First-principles data

PET-MAD-S 1.6+D3(BJ) (machine-learned potential) predicts that HgGa4As4Se (R3m) has a volume of 23.6 Å³ per atom. rev-vdW-DF2 predicts that BiSbS4 (P1) (P1 order with 60% unlike pairs) has a volume of 23.7 Å³ per atom. HSE06 gives Sc2In3YN6 (P3m1) a volume of 12.4 Å³ per atom. PBEsol predicts that SiNi3Ge2 (P3m1) has a volume of 13.2 Å³ per atom. PET-MAD-S 1.6 (machine-learned potential) predicts that Ag2PbSiO4 (I-4) (at 12 GPa) has a volume of 13.0 Å³ per atom. PET-OMat-S (machine-learned potential) predicts that Co2PtSiGe (Amm2) (at 4 GPa) has a volume of 13.9 Å³ per atom. r²SCAN predicts that Ga4N3P (R3m) (at 2 GPa) has a volume of 13.2 Å³ per atom. PBEsol gives Mg2AgAu3Cu10 (Cm) a volume of 13.9 Å³ per atom. vdW-DF gives ordered Sc0.25Al0.75N (R3m) a volume of 11.9 Å³ per atom. r²SCAN predicts that Sr3Al2O6 (I4/mmm) has a volume of 12.9 Å³ per atom. OFR2 gives zirconium digermanide (ZrGe2) (P6222) a volume of 17.8 Å³ per atom. As measured, ZrGe2 (Cmcm) has a volume of 17.78 Å³/atom (diffraction). PET-OMAD-S (machine-learned potential) predicts that Ag2CdSiSeTe3 (Cm) (P1 order with 50% unlike pairs) has a volume of 29.2 Å³ per atom. r²SCAN predicts that silver tetrathiophosphate (Ag3PS4) (I-42m) (-1% biaxial strain in the (001) plane) has a volume of 21.5 Å³ per atom. Experiment gives unstrained Ag3PS4 (Pmn21) a volume of 21.32 Å³/atom (diffraction). PET-OMAD-S+D3(BJ) (machine-learned potential) predicts that 2H-BaNiO3 (P63/mmc) has a volume of 12.6 Å³ per atom. In the lab, it shows a volume of 13.20 Å³/atom (diffraction). r2SCAN+D3(BJ) gives C28H30O2S2 (P-1) (at 2 GPa) (remark: doubtful: the cell isn't fully relaxed) a volume of 8.2 Å³ per atom. When C28H30O2S2 (P-1) at ambient pressure is measured, the volume is 9.95 Å³/atom (293 K, diffraction). r²SCAN gives HfCrRuAl (F-43m) (+1.6% biaxial strain in the (111) plane) a volume of 15.8 Å³ per atom.